LaNbO8Si2 (space group #119) | HSE06@PBE | calculated largest E_g near the Fermi energy: 4.323 eV | calculated energy of the lowest unoccupied state relative to the highest occupied state: 4.323 eV
W2SSe3 (space group P3m1), neutral Se vacancy (site 2 of 3), 24-atom cell | DFT-PBE | calculated largest E_g near the Fermi energy: 0.252 eV | calculated energy of the lowest unoccupied state relative to the highest occupied state: 0.252 eV
ordered ZnS0.5Se0.25Te0.25 (space group #160), neutral S vacancy (V_{S}) (site 2 of 2), calculated in a cell of 32 atoms | HSE06@PBE | calculated largest E_g near the Fermi energy: 1.260 eV | calculated energy of the lowest unoccupied state relative to the highest occupied state: 1.260 eV
InN3Sc2 (space group #139), neutral Sc vacancy (V_{Sc}), calculated in a cell of 30 atoms | DFT-HSE06 (remark: doubtful: the moment doesn't fit the electron count, so bands are partly filled on this k-mesh) | calculated largest E_g near the Fermi energy: 1.537 eV | calculated energy of the lowest unoccupied state relative to the highest occupied state: 0.000 eV | net spin magnetisation per cell: 2.748 μ_B | max. atomic spin moment m_s: 0.374 μ_B
AlGa2In3P6 (space group #156), neutral Al on the In site (Al_{In}) (site 3 of 3), calculated in a cell of 36 atoms | HSE06@PBE (remark: doubtful) | calculated largest E_g near the Fermi energy: 1.582 eV
calcite-type GaBO3 (space group R-3c), neutral Li interstitial, 40-atom cell | DFT (LDA) | calculated largest E_g near the Fermi energy: 3.503 eV | calculated energy of the lowest unoccupied state relative to the highest occupied state: 0.000 eV
Ge (space group P-3m1), Ga substituting for Ge, 1 in 36 | LAK | calculated largest E_g near the Fermi energy: 0.332 eV | calculated energy of the lowest unoccupied state relative to the highest occupied state: 0.000 eV
ordered Ba0.5Sr0.5O (space group #12), La replacing Sr (La_{Sr}), biaxially strained by -3.6% in the (11-20) plane ({110} in cubic notation), 25% replaced by lanthanum | DFT-r2SCAN | calculated largest E_g near the Fermi energy: 2.307 eV | calculated energy of the lowest unoccupied state relative to the highest occupied state: 0.000 eV
Sb4S3Se3 (space group Pm) | PBE+D3(BJ) | calculated largest E_g near the Fermi energy: 0.888 eV | calculated energy of the lowest unoccupied state relative to the highest occupied state: 0.888 eV [lab value: Sb4S3Se3 (alloy, Pnma): band gap = 1.33 eV (nanostructure, optical absorption)]
O2Si (space group #1) | SCAN | calculated largest E_g near the Fermi energy: 6.449 eV | calculated energy of the lowest unoccupied state relative to the highest occupied state: 6.449 eV [lab value: O2Si (amorphous, fused silica): band gap = 9.0 eV (298 K)]
Ag5HgO6Sb (space group #163) | r2SCANh | calculated largest E_g near the Fermi energy: 0.551 eV | calculated energy of the lowest unoccupied state relative to the highest occupied state: 0.551 eV
BrRb (space group #71), with +3% equibiaxial strain applied parallel to (110) | HSEsol | calculated largest E_g near the Fermi energy: 5.102 eV | calculated energy of the lowest unoccupied state relative to the highest occupied state: 5.102 eV [lab value: unstrained BrRb (NaCl structure, Fm-3m): band gap = 7.2 eV]
MoSSe (space group #164), -3% biaxial strain in the (0001) plane, indexed on the ordered cell | GFN1-xTB (tight binding) | calculated largest E_g near the Fermi energy: 1.031 eV | calculated energy of the lowest unoccupied state relative to the highest occupied state: 1.031 eV [lab value: MoSSe (P3m1): optical gap = 1.68 eV (film, 1 layer, photoluminescence)]
ordered Ge0.4Si0.6 (space group #8), neutral Si vacancy (V_{Si}) (next to 1 Ge and 3 Si), calculated in a cell of 30 atoms | GFN1-xTB (tight binding) | calculated largest E_g near the Fermi energy: 0.222 eV | calculated energy of the lowest unoccupied state relative to the highest occupied state: 0.000 eV
Sn2S3Se (space group P3m1), Br substituting for S (site 2 of 3), under -1% of biaxial strain in the (0001) plane, 8.33% Br | PBE+D3(BJ) | calculated largest E_g near the Fermi energy: 0.513 eV | calculated energy of the lowest unoccupied state relative to the highest occupied state: 0.000 eV
O9Pb3Ti2Zr (space group #25), F replacing O (F_{O}) (site 2 of 6), 1 of 18 replaced | DFT-HSE06 | calculated largest E_g near the Fermi energy: 2.831 eV | calculated energy of the lowest unoccupied state relative to the highest occupied state: 0.000 eV
PtS4Sn (space group #10), neutral S self-interstitial (S_{i}), calculated in a cell of 24 atoms | DFT-HSE06 | calculated largest E_g near the Fermi energy: 0.797 eV | calculated energy of the lowest unoccupied state relative to the highest occupied state: 0.797 eV
MgO3Pb (space group #161), Ag replacing Mg (Ag_{Mg}), Ag doping level: 25% | DFT-HSE06 (remark: doubtful: the step to a band edge, which was taken from another method's bands, may not hold here) | calculated largest E_g near the Fermi energy: 0.758 eV
OSn (space group #31), Bi replacing Sn (Bi_{Sn}), Bi doping level: 12.5% | DFT (LDA) (remark: doubtful: it relaxed to a cell whose proportions differ from the given one's by over 8%) | calculated largest E_g near the Fermi energy: 0.854 eV | calculated energy of the lowest unoccupied state relative to the highest occupied state: 0.000 eV [lab value: undoped OSn (P4/nmm): band gap = 0.7 eV]
SrB4S7 (space group Pmn21), As substituting for S (site 4 of 4), 7.14% As | HSE06@PBE (remark: doubtful) | calculated largest E_g near the Fermi energy: 1.469 eV
GeN4Si2 (space group #9) | DFT-PBEsol | calculated largest E_g near the Fermi energy: 3.292 eV | calculated energy of the lowest unoccupied state relative to the highest occupied state: 3.292 eV
Ge2N4Si (space group #9), neutral N vacancy (V_{N}) (site 2 of 4), calculated in a cell of 28 atoms | B3LYP (remark: doubtful: the k-mesh, or the interpolation on it, may be too coarse) | calculated largest E_g near the Fermi energy: 1.402 eV | calculated energy of the lowest unoccupied state relative to the highest occupied state: 0.000 eV | net spin magnetisation per cell: 0.499 μ_B | max. atomic spin moment m_s: 0.129 μ_B
GeSeSn2Te2 (space group #156) | DFT-HSE06 | calculated largest E_g near the Fermi energy: 0.619 eV | calculated energy of the lowest unoccupied state relative to the highest occupied state: 0.619 eV
Mg5O6Zn (space group #157) | DFT-PBE | calculated largest E_g near the Fermi energy: 3.094 eV | calculated energy of the lowest unoccupied state relative to the highest occupied state: 3.094 eV
ordered Ge0.5Si0.5SSe (space group #5), neutral S on the Se site (S_{Se}), calculated in a cell of 30 atoms | HSE06@PBE | calculated largest E_g near the Fermi energy: 2.520 eV | calculated energy of the lowest unoccupied state relative to the highest occupied state: 2.520 eV
ordered Ge0.375Si0.625 (space group #160), neutral Si on the Ge site (Si_{Ge}) (site 3 of 3), calculated in a cell of 32 atoms | GFN1-xTB (tight binding) | calculated largest E_g near the Fermi energy: 0.318 eV | calculated energy of the lowest unoccupied state relative to the highest occupied state: 0.318 eV
CCdSeZr (space group #156), Ta replacing Zr (Ta_{Zr}), 1 of 9 replaced | DFT-HSE06 | calculated largest E_g near the Fermi energy: 1.037 eV | calculated energy of the lowest unoccupied state relative to the highest occupied state: 0.000 eV | net spin magnetisation per cell: 1 μ_B | max. atomic spin moment m_s: 0.150 μ_B
GeLuScTiO6 (space group R3), Zr substituting for Lu, 1 in 4 | DFT-PBEsol | calculated largest E_g near the Fermi energy: 1.631 eV | calculated energy of the lowest unoccupied state relative to the highest occupied state: 0.000 eV
ordered Ge0.5Si0.5O2 (space group #47), neutral Si on the Ge site (Si_{Ge}) (site 2 of 2), calculated in a cell of 36 atoms | mBJ | calculated largest E_g near the Fermi energy: 4.733 eV | calculated energy of the lowest unoccupied state relative to the highest occupied state: 4.733 eV
ordered Ge0.3Si0.7 (space group #160), As replacing Ge (As_{Ge}) (site 2 of 3), 1 of 9 replaced | DFT-PBE | calculated largest E_g near the Fermi energy: 0.417 eV | calculated energy of the lowest unoccupied state relative to the highest occupied state: 0.000 eV [lab value: Ge0.3Si0.7 (alloy, amorphous): optical gap = 1.5 eV (film, hydrogenated (a-SiGe:H), Tauc plot)]
ordered Na0.5Li0.5NbO3 (space group #146), Sn replacing Nb (Sn_{Nb}) (3-fold site), 1 of 8 replaced | DFT-PBEsol | calculated largest E_g near the Fermi energy: 3.691 eV | calculated energy of the lowest unoccupied state relative to the highest occupied state: 0.000 eV
ordered HfGe0.5Si0.5O4 (space group #82) | LAK | calculated largest E_g near the Fermi energy: 5.160 eV | calculated energy of the lowest unoccupied state relative to the highest occupied state: 5.160 eV